Compound	Symmetry	System	observed	Functional	Remark	Result
TiBe16Ge15As32	P-4	-	-	r²SCANh	-	mass density 4.84 g/cc; energy above the convex hull of competing phases 19 meV per atom
Zn7Ni8FeO16	R-3m	-	-	r²SCAN+U	-	E_f -1.40 eV/atom
Mg2CdSe3	Cmc21	-	-	r²SCAN+rVV10	-	compression modulus 52 GPa
MgCr2Se4	Fd-3m	-	-	r²SCAN+rVV10	-	G 28 GPa; modulus of elasticity in tension 76 GPa
Na2BrCl	R-3m	(10-14) surface	-	r²SCAN+rVV10	-	E_vac − E_VBM 6.47 eV
Y6Pt2Al	Immm	-	-	r2SCAN	-	G 29 GPa; modulus of elasticity in tension 76 GPa
orthorhombic zinc tin nitride	Pna21	(010) surface plane	-	r²SCAN+rVV10	-	ionisation potential from a semi-local functional 5.73 eV; EA (semi-local DFT) 5.10 eV
Ti3SnO	Pm-3m	(211) surface plane	-	r2SCAN	-	γ_surf 1.39 J m⁻²
HgZnO2	R-3m	-	-	DD-RSH-CAM with spin-orbit coupling	-	calculated band gap 3.08 eV
FeGaAl	P4/nmm	(001) surface plane, sites: 1	-	RPA, on RPBE's structures	-	adsorption energy ΔE_ads of H at the random-phase approximation (RPA) level -0.42 eV
MgSiAsP	Cc	(010) surface plane	-	r2SCAN	-	E_vac − E_VBM 5.60 eV
Ta2Ni3Rh3	Amm2	(100) surface plane, slab: large	-	r2SCAN	-	E_ads(F) from r2SCAN -1.446 eV
RhNb8Mo3O32	P1	-	-	r2SCAN	-	G 54 GPa; modulus of elasticity in tension 143 GPa
Li32MnTa31O64	P-6m2	-	-	r2SCAN	the magnetic order is undecided	magnetization M 0.02 μB per atom
ThCo	Cmcm	-	volume = 21.16 Å³/atom (diffraction)	r2SCAN	-	average volume per atom 20.4 Å^3/atom
HfNb3C4	Pm-3m	rich: C	-	LDA	-	surface energy of the most stable facet and termination in the C-rich limit 1.93 J m⁻²; electron work function for the energetically most favorable surface orientation and termination in the carbon-rich limit 3.80 eV